First-principles data

MnCo2Pd (P3m1) | PET-OMat-S (machine-learned potential) | arithmetic mean of the Voigt and Reuss shear moduli 47.95 GPa | Hill-averaged Young's modulus 124.4 GPa | elastic constant C11 145.1 GPa | elastic constant C12 38.79 GPa | elastic constant C13 87.34 GPa | elastic constant C33 295.6 GPa
MgHg3S2Se2 (R3m) | MACE-MPA-0 (machine-learned potential) | arithmetic mean of the Voigt and Reuss shear moduli 14.72 GPa | Hill-averaged Young's modulus 39.77 GPa | elastic constant C11 66.75 GPa | elastic constant C12 37.31 GPa | elastic constant C13 29.13 GPa | elastic constant C33 74.88 GPa
Fe3Cu2Co2 (C2/m) | MACE-MPA-0 (machine-learned potential) | arithmetic mean of the Voigt and Reuss shear moduli 46.62 GPa | Hill-averaged Young's modulus 126.8 GPa | VRH Poisson's ratio 0.360 | longitudinal acoustic velocity (polycrystalline average) 5.053 km/s | isotropic aggregate VS 2.361 km/s | Debye characteristic temperature from elastic data 348.6 K
NbCu3 (Pm-3m) | MACE-MPA-0 (machine-learned potential) | arithmetic mean of the Voigt and Reuss shear moduli 23.99 GPa | Hill-averaged Young's modulus 67.64 GPa | elastic constant C11 134.7 GPa | elastic constant C12 119.6 GPa | elastic constant C44 49.39 GPa | VRH Poisson's ratio 0.409
C4H14Br2CoN2O6 (P21/c) | PBEsol | arithmetic mean of the Voigt and Reuss shear moduli 7.12 GPa | Hill-averaged Young's modulus 18.15 GPa | largest local magnetic moment (spin contribution) 2.521 Bohr magnetons | VRH Poisson's ratio 0.274 | longitudinal acoustic velocity (polycrystalline average) 3.254 km/s | isotropic aggregate VS 1.815 km/s
Ba3CdO4 (Cmmm) | PBEsol | arithmetic mean of the Voigt and Reuss shear moduli 25.72 GPa | Hill-averaged Young's modulus 68.17 GPa | VRH Poisson's ratio 0.325 | longitudinal acoustic velocity (polycrystalline average) 3.922 km/s | isotropic aggregate VS 1.997 km/s
fergusonite yttrium niobate (C2/c) | PET-OMat-S (machine-learned potential) | arithmetic mean of the Voigt and Reuss shear moduli 54.08 GPa | Hill-averaged Young's modulus 142.8 GPa | VRH Poisson's ratio 0.320 | longitudinal acoustic velocity (polycrystalline average) 6.180 km/s | isotropic aggregate VS 3.179 km/s | Debye characteristic temperature from elastic data 454.1 K
Fe3Co2Pt (P-3m1) | EAM (force field) | arithmetic mean of the Voigt and Reuss shear moduli 80.38 GPa | Hill-averaged Young's modulus 215.8 GPa | elastic constant C11 377.1 GPa | elastic constant C12 170.7 GPa | elastic constant C13 139.5 GPa | elastic constant C33 404.5 GPa
La2Pt5Si2 (P4/mmm), on the lattice of Y2Pt5Si2 | PET-OMat-S (machine-learned potential) | arithmetic mean of the Voigt and Reuss shear moduli 56.67 GPa | Hill-averaged Young's modulus 154.9 GPa | elastic constant C11 250.2 GPa | elastic constant C12 146.1 GPa | elastic constant C13 169.9 GPa | elastic constant C33 277.0 GPa
Pd2AgSn6 (C2/m) | SevenNet-l3i5 (machine-learned potential) | arithmetic mean of the Voigt and Reuss shear moduli 7.50 GPa | Hill-averaged Young's modulus 21.38 GPa | VRH Poisson's ratio 0.425 | longitudinal acoustic velocity (polycrystalline average) 2.672 km/s | isotropic aggregate VS 0.962 km/s | Debye characteristic temperature from elastic data 113.5 K
SmMnGe (P4/nmm) | MACE-MPA-0 (machine-learned potential) | arithmetic mean of the Voigt and Reuss shear moduli 34.16 GPa | Hill-averaged Young's modulus 86.64 GPa | elastic constant C11 103.8 GPa | elastic constant C12 35.56 GPa | elastic constant C13 49.47 GPa | elastic constant C33 84.12 GPa
Cd3SbI3 (Pm) | PET-OMat-S (machine-learned potential) | arithmetic mean of the Voigt and Reuss shear moduli 5.44 GPa | Hill-averaged Young's modulus 14.07 GPa | VRH Poisson's ratio 0.294 | longitudinal acoustic velocity (polycrystalline average) 2.024 km/s | isotropic aggregate VS 1.093 km/s | Debye characteristic temperature from elastic data 103.1 K
MgGeS2 (P4/mmm) | r2SCAN | arithmetic mean of the Voigt and Reuss shear moduli 51.90 GPa | Hill-averaged Young's modulus 126.1 GPa | elastic constant C11 142.8 GPa | elastic constant C12 53.53 GPa | elastic constant C13 25.45 GPa | elastic constant C33 169.6 GPa
NbMo (Imm2) | PET-OMAD-S (machine-learned potential) | arithmetic mean of the Voigt and Reuss shear moduli 62.30 GPa | Hill-averaged Young's modulus 169.4 GPa | VRH Poisson's ratio 0.359 | longitudinal acoustic velocity (polycrystalline average) 5.436 km/s | isotropic aggregate VS 2.547 km/s | Debye characteristic temperature from elastic data 336.5 K [experiment: Nb0.5Mo0.5 (alloy, bcc, Im-3m): Debye temperature 380 K (calorimetric)]
LiAl2 (Fm-3m) | PET-OMat-S (machine-learned potential) | arithmetic mean of the Voigt and Reuss shear moduli 2.07 GPa | Hill-averaged Young's modulus 6.13 GPa | elastic constant C11 52.44 GPa | elastic constant C12 45.69 GPa | elastic constant C44 1.48 GPa | VRH Poisson's ratio 0.479
CsZnInCl6 (P312) | optPBE-vdW | arithmetic mean of the Voigt and Reuss shear moduli 6.99 GPa | Hill-averaged Young's modulus 18.74 GPa | elastic constant C11 36.68 GPa | elastic constant C12 18.00 GPa | elastic constant C13 14.14 GPa
In3Al2As4Sb (R3m) | SevenNet-l3i5 (machine-learned potential) | arithmetic mean of the Voigt and Reuss shear moduli 21.43 GPa | Hill-averaged Young's modulus 56.45 GPa | elastic constant C11 81.56 GPa | elastic constant C12 36.31 GPa | elastic constant C13 34.37 GPa | elastic constant C33 90.88 GPa
Ti3Ni2Al (P4/mmm) | PET-OMat-S (machine-learned potential) | arithmetic mean of the Voigt and Reuss shear moduli 42.91 GPa | Hill-averaged Young's modulus 115.8 GPa | elastic constant C11 154.1 GPa | elastic constant C12 108.4 GPa | elastic constant C13 114.9 GPa | elastic constant C33 173.8 GPa
KTaO3 (Pm-3m) | PBEsol | arithmetic mean of the Voigt and Reuss shear moduli 128.8 GPa | Hill-averaged Young's modulus 319.0 GPa | elastic constant C11 453.7 GPa | elastic constant C12 77.70 GPa | elastic constant C44 99.62 GPa [experiment: shear modulus 124 GPa, Young's modulus 316 GPa, C11 434.4 GPa (cubic perovskite, single crystal, Brillouin scattering), C12 103 GPa (cubic, single crystal, 298 K), C44 109 GPa (at room temperature)]
Mn2Fe3Pd2Ni3 (P4/mmm) | PET-OMat-S (machine-learned potential) | arithmetic mean of the Voigt and Reuss shear moduli 66.45 GPa | Hill-averaged Young's modulus 175.9 GPa | elastic constant C11 264.2 GPa | elastic constant C12 68.67 GPa | elastic constant C13 151.5 GPa | elastic constant C33 244.1 GPa
SrAg4Zn (P-6m2) | HSE06 | arithmetic mean of the Voigt and Reuss shear moduli 25.41 GPa | Hill-averaged Young's modulus 66.63 GPa | elastic constant C11 88.18 GPa | elastic constant C12 36.97 GPa | elastic constant C13 42.06 GPa | elastic constant C33 115.8 GPa
GaAl5P5As (P3m1) | PET-OMAD-S (machine-learned potential) | arithmetic mean of the Voigt and Reuss shear moduli 42.32 GPa | Hill-averaged Young's modulus 107.8 GPa | elastic constant C11 144.1 GPa | elastic constant C12 51.64 GPa | elastic constant C13 42.49 GPa | elastic constant C33 153.4 GPa
ZnHgSe2 (P-4m2) | PET-OMat-S (machine-learned potential) | arithmetic mean of the Voigt and Reuss shear moduli 19.30 GPa | Hill-averaged Young's modulus 51.03 GPa | elastic constant C11 77.71 GPa | elastic constant C12 24.08 GPa | elastic constant C13 40.42 GPa | elastic constant C33 64.46 GPa
stannic oxide (Fd-3m) | r2SCAN | arithmetic mean of the Voigt and Reuss shear moduli 59.24 GPa | Hill-averaged Young's modulus 147.5 GPa | elastic constant C11 149.5 GPa | elastic constant C12 69.77 GPa | elastic constant C44 77.25 GPa [experiment: SnO2 (P42/mnm): shear modulus 101.8 GPa (single crystal, average of measured elastic constants), Young's modulus 263 GPa (298 K)]